In experiments on VO (Fm-3m), the volume is 8.74 Å³/atom (diffraction). Calculations on VO (Pm-3m) with DFT (PBEsol) yield a volume per atom of 9.7 Å^3/atom.

Calculations on GaAl2P3 (I-4m2, no. 119) (+2% (100) biaxial strain, out-of-plane dimension fixed) with DFT (PBEsol) yield an average nearest-neighbor distance ⟨d_NN⟩ of 2.389 Å, a shortest center-to-vertex distance in the Al coordination polyhedron of 2.388 Å and a distance from aluminum to the furthest atom in its first coordination sphere of 2.406 Å.

Calculations on HfNb3N4 (Imm2, no. 44) with DFT (LDA) (remark: doubtful: it includes the strain energy of another functional's geometry) yield an enthalpy of formation of -1.68 eV atom⁻¹.

With DFT (PBE), we obtain for Ba2HfZrO6 (Fm-3m, no. 225) (+1.5% uniaxial deformation along [110]) a crystal density of 7.028 g/cc, an average nearest-neighbor distance ⟨d_NN⟩ of 2.277 Å, a shortest center-to-vertex distance in the Hf coordination polyhedron of 2.094 Å, a distance from hafnium to the furthest atom in its first coordination sphere of 2.110 Å and an average transverse strain of -0.359 %.

Calculations on Zr2Nb4C3N3 (P3m1) (on the lattice of Ta2Nb4C3N3) with DFT (PBEsol) yield a density of states N(E) averaged over approximately E_F ± 0.4 eV of 0.301 states/eV per atom.

Calculations on Na4NiTeO6 (P-1, no. 2) with DFT (r2SCAN) yield a max. atomic spin moment m_s of 1.660 Bohr magnetons.

Calculations on tetragonal Ruddlesden-Popper Sr3Hf2O7 (I4/mmm, no. 139) (-1.6% (001) biaxial strain) with DFT (r2SCAN) yield an electron effective mass of 0.50 mₑ.

With CHGNet 0.3.0 (machine-learned potential), we obtain for CuGaS2 (P4/mmm) (+1% uniaxial strain along [001]) a softest optical mode frequency at q = 0 (negative if unstable) of -167.6 cm⁻¹.

Calculations on Zn3PBi (Pmmm, no. 47) (under 16 GPa pressure) with DFT (LDA) yield a volume per atom of 17.0 Å^3/atom.

Calculations on InScGaAlS6 (R3, no. 146) with DFT (PBE) yield a volume per atom of 20.1 Å^3/atom.

With r2SCAN+D3(BJ)-ATM+SOC, we obtain for cubic sodium tantalate (Pm-3m, no. 221) (under 8 GPa pressure) an electron effective mass of 0.41 mₑ.

With MACE-MPA-0 (machine-learned potential), we obtain for B20 cobalt monosilicide (-1% uniaxial deformation along [001]) a volume per atom of 10.7 Å^3/atom.

With GLLB-SC, we obtain for Mo4SeTe7 (Pm) (+3% biaxial strain in the (001) plane, other dimensions held) a m_h* (harmonic average over directions) of 1.532 mₑ.

With GFN1-xTB (tight binding), we obtain for Si2CGe (P-6m2) (at 1 GPa) a volume per atom of 23.7 Å^3/atom.

With DFT (LDA), we obtain for CuGaBr4 (C2/m, no. 12) (+1% uniaxial deformation along [010]) a volume per atom of 22.7 Å^3/atom.

In experiments on unstrained Sb2SeTe2 (alloy, R-3m), the band gap is 0.38 eV (4.2 K, infrared transmission). With hybrid DFT (HSE06), we obtain for Sb2SeTe2 (R3m, no. 160) (+2% uniaxial deformation along [11-20]) a computed E_g (direct) of 0.588 eV.

Calculations on BaCo2CN (Fmmm, no. 69) (+1.5% (001) biaxial strain) with DFT (LDA) yield a computed VBM–CBM gap of 0.00 eV.

Calculations on Al2AsSb (P3m1, no. 156) (-2% (0001) biaxial strain) with DFT (PBEsol) yield a lattice parameter a of 4.093 Å, a cell length c of 6.958 Å, a crystal density of 4.123 g/cc, an average nearest-neighbor distance ⟨d_NN⟩ of 2.502 Å, a shortest center-to-vertex distance in the Sb coordination polyhedron of 2.588 Å and a distance from antimony to the furthest atom in its first coordination sphere of 2.661 Å.

With DFT (PBE), we obtain for PrNiGe (Pnma) a volume per atom of 19.5 Å^3/atom.

Calculations on ZnSnS2 (R3m) with rev-vdW-DF2 yield an enthalpy of formation of -0.56 eV atom⁻¹.

With DFT (PBE), we obtain for PbHg2SSe2 (P-3m1) an enthalpy of formation of -0.18 eV atom⁻¹.

In the lab, unstrained TiNiSi (Pnma) shows a volume of 13.19 Å³/atom (diffraction). Calculations on orthorhombic TiNiSi (Pnma, no. 62) (-2% (001) biaxial strain) with DFT (LDA) yield a volume per atom of 12.1 Å^3/atom.

Calculations on CsRbCl2 (R-3m, no. 166) with PET-MAD-S 1.6 (machine-learned potential) yield a second-order elastic constant C44 of 12.52 GPa, a Poisson's ratio (Voigt–Reuss–Hill average) of 0.277, an isotropic aggregate V_P of 2.915 km/s, an aggregate shear-wave velocity V_S of 1.618 km/s and an elastic-constant Debye temperature T_D of 157.8 K.

With DFT (PBE), we obtain for Cu3TaAs2I2 (Cc, no. 9) a m_h* (harmonic average over directions) of 0.567 mₑ.

Calculations on GaAlSe3 (C2/m, no. 12) with PET-MAD-S 1.6 (machine-learned potential) yield a volume per atom of 22.5 Å^3/atom.

Calculations on MnNiBi2 (P-3m1, no. 164) with DFT (PBE) yield a crystal density of 10.16 g/cc, an average nearest-neighbor distance ⟨d_NN⟩ of 2.741 Å, a lattice parameter a of 4.314 Å, a cell length c of 5.390 Å and an average Bi-site bond length (6 nearest neighbors) of 2.833 Å.

With DFT (PBE), we obtain for Ge3SiO8 (Cmmm) (+1% biaxial strain in the (001) plane) a m_h* (harmonic average over directions) of 1.376 mₑ, a total energy per atom referenced to zero strain of 1.835 meV atom⁻¹ and a half-trace of the in-plane stress tensor (compression negative) of 3.370 GPa.

Calculations on ScNbC2 (R-3m) (+1% biaxial strain in the (0001) plane) with DFT (PBE) yield a total DOS at the Fermi energy of 0.157 states/eV per atom, a mean magnitude of the group velocity on the Fermi surface of 5.397 10⁵ m/s, a total energy per atom referenced to zero strain of 3.556 meV atom⁻¹ and a half-trace of the in-plane stress tensor (compression negative) of 4.735 GPa.

Calculations on a 2D slab of HfSSe (uniaxial strain ε_xx = -0.8%, x ∥ shortest lattice vector) with DFT (PBE) yield a total energy per atom referenced to zero strain of 0.624 meV atom⁻¹ and an in-plane uniaxial stress (+ tensile, − compressive) of -0.641 N/m.

With DFT (r2SCAN), we obtain for Mo (Im-3m) a density of states N(E) averaged over approximately E_F ± 0.2 eV of 0.568 states/eV per atom and a mean magnitude of the group velocity on the Fermi surface of 8.217 10⁵ m/s.

Calculations on TiNbN2 (P4/mmm) with rev-vdW-DF2 yield a density of states N(E) averaged over approximately E_F ± 0.2 eV of 0.484 states/eV per atom and an energy difference ΔE with respect to the Pmm2 phase of -102.5 meV atom⁻¹.

With DFT (PBEsol), we obtain for CuAuGe2 (Pmn2_1, no. 31) (fixed IrAuGe2 cell) an average nearest-neighbor distance ⟨d_NN⟩ of 2.534 Å and an average Cu-site bond length (10 nearest neighbors) of 2.751 Å.